| crystal | space group | case | functional | remark | result | observed |
|---|---|---|---|---|---|---|
| CaGe2O5 | Pbam | - | r2SCAN | - | volume 11 Å^3/atom | CaGe2O5 (P1): volume 11.28 Å³/atom (diffraction) |
| Ga<sub>3</sub>PdSr | Cmcm | - | r2SCAN | - | K<sub>0</sub> 75 GPa | - |
| Ti2Be2Ga | P4/mbm | (301) surface | r2SCAN | - | surface energy γ 2.4 J/m^2 | - |
| Ni<sub>2</sub>Si<sub>2</sub>Zr | I4/mmm | (103) face | RPBE | - | DFT-RPBE adsorption energy E<sub>ads</sub> of N -0.82 eV | - |
| orthorhombic Bi<sub>2</sub>S<sub>3</sub> | - | - | r²SCAN+rVV10 | - | D<sub>calc</sub> 6.37 g/cm3; E<sub>coh</sub> 3.30 eV atom⁻¹ | density 6.81 g/cm³ (bismuthinite, mineral, from specific gravity), cohesive energy 1393.7 kJ/mol (298 K, enthalpy of atomisation at 298.15 K) |
| C<sub>6</sub>H<sub>18</sub>B<sub>10</sub>O<sub>2</sub> | P-1 | - | r²SCAN+rVV10 | - | computed smallest valence-to-conduction band separation at the same k-point 5.44 eV | - |
| Tb2PdGe2 | #12 | - | r²SCAN+rVV10, for its lowest face | - | specific surface energy 1.16 J/m^2; WF 3.22 eV | - |
| spinel CdGa<sub>2</sub>O<sub>4</sub> | - | - | the study of doping limits (r²SCAN, against HSE06's band edges) | - | n-type doping limit below the conduction band minimum -0.56 eV; p-type doping limit relative to the valence band maximum 2.52 eV | - |
| Ba15VP48 | P1 | - | r²SCAN+rVV10 | the magnetic order is undecided | largest atom-resolved magnetic moment 2.42 Bohr magnetons; J<sub>s</sub> 0.02 T; energy by which FM order is favored over the best competing order 0.0 meV per magnetic atom | - |
| Al<sub>3</sub>CuP<sub>2</sub>Se<sub>2</sub> | P-4m2 | - | HSE06 | - | computed smallest valence-to-conduction band separation at the same k-point 1.89 eV; computed SOC-corrected band gap 1.85 eV | - |
| TbCoGa4Ge | #123 | - | r2SCAN | 4f levels left out | computed band-gap energy 0.0 eV | - |
| ordered Mg<sub>0.25</sub>Hg<sub>0.0625</sub>Cd<sub>0.6875</sub>Te | I-42m | (101) face | r2SCAN | - | surface energy γ 0.3 J/m^2 | - |
| magnetoplumbite-type Co<sub>12</sub>O<sub>19</sub>Sr | - | - | r2SCAN | - | modulus of rigidity 104 GPa; elastic modulus 271 GPa | - |
| V5Mo4Al | C2/m | - | r²SCAN+rVV10 | - | volume 14 Å^3/atom | - |
| Cu<sub>3</sub>InTe<sub>4</sub> | P-4m2 | - | r2SCAN | - | net magnetic moment μ 0.0 μB per atom | - |
| BTaW | Cmcm | (111) face | r2SCAN | - | r2SCAN molecular adsorption energy of H<sub>2</sub>O -1.00 eV | - |
| 2H-AgInO2 | P63/mmc | - | r2SCAN | - | D<sub>calc</sub> 7.16 g/cm3; E<sub>compound</sub> − E<sub>competing</sub> phases -31 meV/atom; E<sub>coh</sub> 3.97 eV atom⁻¹ | - |
| AlCCo<sub>2</sub>Gd<sub>2</sub> | Immm | - | r2SCAN | - | computed band-gap energy 0.0 eV | - |
| O<sub>6</sub>Pb<sub>2</sub>Pt | P4<sub>2</sub>/mnm | - | r2SCAN | - | net magnetic moment μ 0.0 μB per atom | - |
| Fe3Pd8 | I4/mmm | - | r2SCAN | - | K<sub>0</sub> 180 GPa | - |
| CGeTa<sub>3</sub> | Cmcm | - | r2SCAN | - | modulus of rigidity 120 GPa; elastic modulus 310 GPa | - |
| BIn<sub>32</sub>P<sub>31</sub> | P-43m | - | HSE06 | - | computed band-gap energy 0.0 eV | - |
| InKTe<sub>2</sub> | I4/mcm | NM calculation | r²SCAN+rVV10 | - | K<sub>0</sub> 22 GPa | - |
| AcHf4N6 | Cmcm | neutral N vacancy | r2SCAN | - | total magnetic moment change ΔM upon vacancy formation 0.00 Bohr magnetons | - |